CaAuAl4Ge2 (R-3m) by r²SCAN → lattice constant a 4.186 Å, lattice constant c 32.07 Å
K4PdP2S8 (P-1), S-site Te (site 4 of 4), on 1 of 16 sublattice sites by r²SCAN → lattice constant a 6.485 Å, lattice constant b 7.008 Å, lattice constant c 9.052 Å, mean distance from the doped site to its 2 nearest neighbours 2.531 Å, change in volume per atom 3.155 %
KPO2F2 (Pnma), P-site Ge, on 1 of 4 sublattice sites by HSE → lattice constant a 8.250 Å, lattice constant b 6.241 Å, lattice constant c 8.060 Å, mean distance from the doped site to its 4 nearest neighbours 1.719 Å, change in volume per atom 4.996 %
PbTi2SnO6 (Amm2), Zr substituting for Ti, 1 in 8 by HSE → lattice constant a 3.820 Å, lattice constant b 7.611 Å, lattice constant c 9.521 Å, mean distance from the doped site to its 5 nearest neighbours 2.044 Å, change in volume per atom 1.211 %
BeZnSe2 (Pna2_1), Se-site Cl (site 1 of 2), on 1 of 16 sublattice sites by HSE → lattice constant a 6.525 Å, lattice constant b 7.725 Å, lattice constant c 6.325 Å, mean distance from the doped site to its 4 nearest neighbours 2.458 Å, change in volume per atom 0.238 %
Ga4Al2N3P3 (R3), N-site As, on 1 of 6 sublattice sites by r²SCAN → lattice constant a 6.168 Å, lattice constant c 17.68 Å, mean distance from the doped site to its 4 nearest neighbours 2.438 Å, change in volume per atom 5.688 %
Cs4Au2AsBi (Amm2), Bi-site Sn, on 1 of 4 sublattice sites by HSE → lattice constant a 7.215 Å, lattice constant b 11.53 Å, lattice constant c 7.984 Å, mean distance from the doped site to its 2 nearest neighbours 2.683 Å, change in volume per atom -0.073 %
PdF4 (Fdd2), F-site O (1-fold site), 3.12% O substitution by r²SCAN → lattice constant a 9.198 Å, lattice constant b 9.391 Å, lattice constant c 5.816 Å, mean distance from the doped site to its nearest neighbour 1.834 Å, change in volume per atom 0.436 %
CdHgS2 (R3m), Hg-site Cu, on 1 of 7 sublattice sites by r²SCAN → lattice constant a 4.138 Å, lattice constant c 20.29 Å, mean distance from the doped site to its 4 nearest neighbours 2.300 Å, change in volume per atom -2.913 %
Ra2VNbO6 (I4/mmm) by GGA-PBEsol (remark: not the ground state) → lattice constant a 5.732 Å, lattice constant c 8.108 Å
CsLaSTe (R3m), La-site Y, on 1 of 13 sublattice sites by HSE → lattice constant a 4.501 Å, lattice constant c 25.58 Å, mean distance from the doped site to its 6 nearest neighbours 2.973 Å, change in volume per atom -0.783 %
K2YO6I (Fm-3m) by HSE → lattice constant a 8.215 Å, density 4.673 g/cm³, mean distance to the nearest neighbour 2.114 Å, shortest distance between two atoms 1.869 Å
Li4SSe (P4/mmm), S-site P, on 1 of 4 sublattice sites by r²SCAN → lattice constant a 4.167 Å, lattice constant c 5.802 Å, mean distance from the doped site to its 8 nearest neighbours 2.556 Å, change in volume per atom 1.962 %
bunsenite (NiO), Ni-site Sb, on 1 of 16 sublattice sites by r²SCAN (remark: not the ground state) → lattice constant a 4.245 Å, mean distance from the doped site to its 6 nearest neighbours 2.230 Å, change in volume per atom 4.093 %
avogadrite (KBF4) (Pnma) by HSE → lattice constant a 8.728 Å, lattice constant b 5.542 Å, lattice constant c 7.100 Å, density 2.435 g/cm³, mean distance to the nearest neighbour 1.624 Å, shortest distance between two atoms 1.388 Å [observed: a = 8.659, b = 5.48, c = 7.03 Å (diffraction, on the paper's own axes), density = 2.505 g/cm³ (orthorhombic, 298 K)]
Pb3ZrTi2O9 (Pm), O-site N (site 8 of 9), 11.1% N substitution by r²SCAN → lattice constant a 5.940 Å, lattice constant b 3.904 Å, lattice constant c 9.241 Å, mean distance from the doped site to its 2 nearest neighbours 2.120 Å, change in volume per atom 5.293 %
Li5C9PO10 (Cm), dopant pair: middle by HSE → lattice constant a 13.19 Å, lattice constant b 9.519 Å, lattice constant c 9.639 Å, shortest distance between the two P atoms 2.681 Å
V3Ru5 (Pbam) by r²SCAN → lattice constant a 5.203 Å, lattice constant b 10.06 Å, lattice constant c 4.112 Å, density 10.15 g/cm³, mean distance to the nearest neighbour 2.474 Å, shortest distance between two atoms 2.419 Å
Sc2Fe3Al (P63/mmc), Y substituting for Sc, 1 in 12 by r²SCAN → lattice constant a 5.096 Å, lattice constant c 8.269 Å, mean distance from the doped site to its 16 nearest neighbours 3.043 Å, change in volume per atom 1.242 %
Cd2HgZnS4 (Pm), P substituting for S (next to 3 Cd and 1 Zn), 12.5% P by r²SCAN → lattice constant a 6.725 Å, lattice constant b 3.999 Å, lattice constant c 7.121 Å, mean distance from the doped site to its 4 nearest neighbours 2.459 Å, change in volume per atom -0.083 %
ε-FeSi-type NiSi, Si-site Ti, on 1 of 16 sublattice sites by r²SCAN → lattice constant a 4.485 Å, mean distance from the doped site to its 7 nearest neighbours 2.578 Å, change in volume per atom 1.298 %
MnCo2Sn (Fm-3m), Mn-site Cr, on 1 of 8 sublattice sites by GGA-PBEsol → lattice constant a 5.901 Å, mean distance from the doped site to its 8 nearest neighbours 2.551 Å, change in volume per atom 0.052 %
BaVO3Cl (Pnma), Cl-site S, on 1 of 8 sublattice sites by HSE → lattice constant a 10.57 Å, lattice constant b 5.254 Å, lattice constant c 7.455 Å, mean distance from the doped site to its 6 nearest neighbours 3.097 Å, change in volume per atom 0.315 %
cubic BaFeO3 (Pm-3m), Fe-site Al, on 1 of 7 sublattice sites by r²SCAN → lattice constant a 3.940 Å, mean distance from the doped site to its 6 nearest neighbours 1.992 Å, change in volume per atom 0.091 %
K2Li2ZrTe4 (C222), Nb substituting for Zr, 1 in 4 by r²SCAN → lattice constant a 6.558 Å, lattice constant b 14.52 Å, lattice constant c 6.547 Å, mean distance from the doped site to its 4 nearest neighbours 2.676 Å, change in volume per atom -0.841 %
Ni4Al (C2/m), Al-site Si, on 1 of 6 sublattice sites by r²SCAN → lattice constant a 7.789 Å, lattice constant b 3.554 Å, lattice constant c 5.509 Å, mean distance from the doped site to its 12 nearest neighbours 2.459 Å, change in volume per atom -0.687 %
Ti2Mo4Si5 (C2/c) by r²SCAN → lattice constant a 9.219 Å, lattice constant b 16.34 Å, lattice constant c 5.037 Å
Fe2P2O7, (010) thin film, thickness ≈ 12 Å by GGA-PBEsol → lattice constant a 4.718 Å, lattice constant b 6.497 Å, mean distance to the nearest neighbour 1.617 Å, height between the outermost atoms 10.71 Å
Rh2PtIn (P4/mmm), In-site Cd, on 1 of 8 sublattice sites by r²SCAN → lattice constant a 4.026 Å, lattice constant c 3.807 Å, mean distance from the doped site to its 12 nearest neighbours 2.802 Å, change in volume per atom -0.100 %
Sn2GeS2Se4 (P3m1), Bi substituting for Sn (next to 3 S and 3 Se), 1 in 8 by r2SCAN+D3(BJ) → lattice constant a 3.714 Å, lattice constant c 18.34 Å, mean distance from the doped site to its 6 nearest neighbours 2.748 Å, change in volume per atom 0.757 %
IrNiCu2Al4 (Cmm2) by r²SCAN → lattice constant a 5.148 Å, lattice constant b 7.814 Å, lattice constant c 5.147 Å
A15 Ta3Au, Ta-site Na, on 1 of 24 sublattice sites by r²SCAN → lattice constant a 5.212 Å, mean distance from the doped site to its 14 nearest neighbours 3.046 Å, change in volume per atom 0.096 %